FeNiB2 (space group Pmn21) by DFT (PBE) => cell length a 3.074 angstrom, lattice parameter b 5.197 angstrom, lattice constant c 3.960 angstrom, ρ 7.149 g cm⁻³, nearest-neighbor distance averaged over all atoms 1.966 angstrom, minimum interatomic distance 1.845 angstrom
Si4Ge3Sn (space group P3m1, no. 156) by DFT (PBEsol) => cell length a 3.976 angstrom, lattice constant c 13.22 angstrom
MoSSe (space group P-6m2, no. 187), Bi dopant on a Mo site (next to 6 Se), 1 in 8 by rev-vdW-DF2 => cell length a 3.282 angstrom, lattice constant c 12.84 angstrom, average distance from the dopant site to its 6 nearest neighbors 2.806 angstrom, volume change per atom 4.474 %
CSi5 (space group P3m1, no. 156) by DFT (PBE) => cell length a 3.609 angstrom, lattice constant c 9.020 angstrom
silicon phosphide, As dopant on a P site (site 2 of 3) in a sheet, 1 in 18 by DFT (PBE) => cell length a 3.546 angstrom, lattice parameter b 20.60 angstrom, z_max − z_min of the atomic positions 4.889 angstrom, average distance from the dopant site to its 3 nearest neighbors 2.388 angstrom, areal strain based on area per atom 0.438 %
Mo (space group Im-3m) by DFT (PBEsol) => cell length a 3.128 angstrom [experimental value: a = 3.147 Å (bcc, 293 K)]
Ti2NBr (space group P-6m2, no. 187) by DFT (PBE) => cell length a 3.084 angstrom, lattice constant c 6.681 angstrom, ρ 5.724 g cm⁻³, nearest-neighbor distance averaged over all atoms 2.326 angstrom, minimum interatomic distance 2.195 angstrom
MgTe (space group Fm-3m) by DFT (PBE) => cell length a 5.975 angstrom
cubic perovskite CsCdF3 (space group Pm-3m) by DFT (PBEsol) => cell length a 4.462 angstrom [experimental value: a = 4.465 Å (295 K, X-ray diffraction)]
In2TeSe, ultrathin sheet by r2SCAN meta-GGA => cell length a 4.193 angstrom, lattice parameter b 21.70 angstrom, nearest-neighbor distance averaged over all atoms 2.718 angstrom, z_max − z_min of the atomic positions 5.706 angstrom, mean interatomic distance between indium and its 4 nearest neighbouring atoms 2.765 angstrom
Re3Al (space group Cmcm), Ga substituting for Al, 1 in 6 by r2SCAN meta-GGA => cell length a 2.818 angstrom, lattice parameter b 11.05 angstrom, lattice constant c 7.554 angstrom, average distance from the dopant site to its 10 nearest neighbors 2.675 angstrom, volume change per atom 0.189 %
Sc3Ga5BAl3N12 (space group P31m) by r2SCAN meta-GGA => cell length a 5.518 angstrom, lattice constant c 10.31 angstrom, ρ 4.540 g cm⁻³, nearest-neighbor distance averaged over all atoms 1.874 angstrom, mean interatomic distance between gallium and its 4 nearest neighbouring atoms 1.974 angstrom
SnGe (space group P3m1, no. 156), In dopant on a Sn site (site 2 of 4), under +1% of biaxial strain in the (0001) plane, 25% In by DFT (PBEsol) => cell length a 4.346 angstrom, lattice constant c 14.40 angstrom, average distance from the dopant site to its 4 nearest neighbors 2.784 angstrom, volume change per atom 1.510 %
Zr2O2TeS (space group P21, no. 4) by DFT (PBE) => cell length a 5.917 angstrom, lattice parameter b 5.909 angstrom, lattice constant c 5.959 angstrom
WMoO6 (space group P4/n), N substituting for O (next to 1 Mo), 1 in 24 by DFT (PBE) (remark: doubtful: the cells may differ in a second way, such as a distortion that only some of them made, so their differences needn't come from the stated change) => cell length a 5.346 angstrom, lattice constant c 8.129 angstrom, volume change per atom 2.266 %
WTiRu2O8 (space group Cmm2, no. 35), F dopant on an O site (site 1 of 4), 6.25% F by DFT (PBE) => cell length a 6.682 angstrom, lattice parameter b 6.859 angstrom, lattice constant c 5.774 angstrom, average distance from the dopant site to its 3 nearest neighbors 2.185 angstrom, volume change per atom 1.370 %
In5P2As3 (space group Cm, no. 8) by DFT (PBEsol) => cell length a 7.358 angstrom, lattice parameter b 4.248 angstrom, lattice constant c 17.50 angstrom
Zr2CSn MAX phase, Ge dopant on a Sn site, 25% Ge by r2SCAN meta-GGA => cell length a 3.366 angstrom, lattice constant c 14.44 angstrom, average distance from the dopant site to its 12 nearest neighbors 3.137 angstrom, volume change per atom -2.042 %
KCoO2 (space group Cmme, no. 67), Pb dopant on a Co site, 1 in 8 by DFT-LDA => cell length a 5.282 angstrom, lattice parameter b 5.294 angstrom, lattice constant c 7.936 angstrom, average distance from the impurity site to its closest neighbour 2.065 angstrom, volume change per atom 5.562 %
WMoS2Se2 (space group Pm, no. 6), P dopant on a S site (site 2 of 4), 25% P by r2SCAN+D3(BJ) => cell length a 5.617 angstrom, lattice parameter b 3.247 angstrom, lattice constant c 12.60 angstrom, average distance from the dopant site to its 3 nearest neighbors 2.402 angstrom, volume change per atom -0.440 %
gray selenium (Se), substitutional S, 1 in 27 by PBE+D3(BJ) => cell length a 4.059 angstrom, lattice constant c 5.111 angstrom, average distance from the dopant site to its 2 nearest neighbors 2.284 angstrom, volume change per atom -0.153 %
defect chalcopyrite HgIn2Te4 (space group I-4, no. 82) by r2SCAN meta-GGA => cell length a 6.358 angstrom, lattice constant c 12.57 angstrom [experimental value: a = 6.186, c = 12.37 Å (defect chalcopyrite, 298 K, structure assignment uncertain)]
FeC2N2Te2 (space group C2/m) by rev-vdW-DF2 => cell length a 10.96 angstrom, lattice parameter b 3.833 angstrom, lattice constant c 6.248 angstrom, ρ 4.708 g cm⁻³, nearest-neighbor distance averaged over all atoms 1.529 angstrom, β (conventional cell) 102.8 degrees
zinc tin nitride (space group R3m, no. 160) by r2SCAN meta-GGA => cell length a 3.391 angstrom, lattice constant c 16.43 angstrom